{"formula": "rhombohedral SbI3", "xc": "PBE0", "E_f [eV/atom]": -0.39, "lab value": "formation enthalpy = -23 kcal/mol, or -0.249 eV/atom (BiI3 type, 298 K)"}
{"formula": "clinopyroxene CaFeSi2O6", "xc": "HSEsol", "magnetization M [μ_B/atom]": 0.40}
{"formula": "monoclinic Ba3V4O13", "sg": "C2/c", "xc": "DFT (LDA)", "mean atomic volume [Å³ per atom]": 15.8, "lab value": "volume = 16.68 Å³/atom (diffraction)"}
{"formula": "monoclinic Fe4Al13", "xc": "BLYP", "unit-cell parameter a [Å]": 15.522, "lattice constant b [Å]": 8.141, "unit-cell parameter c [Å]": 12.576, "unit cell parameter beta [deg]": 107.77, "lab value": "a = 15.495, b = 8.084, c = 12.491 Å (monoclinic, powder XRD, on the paper's own axes)"}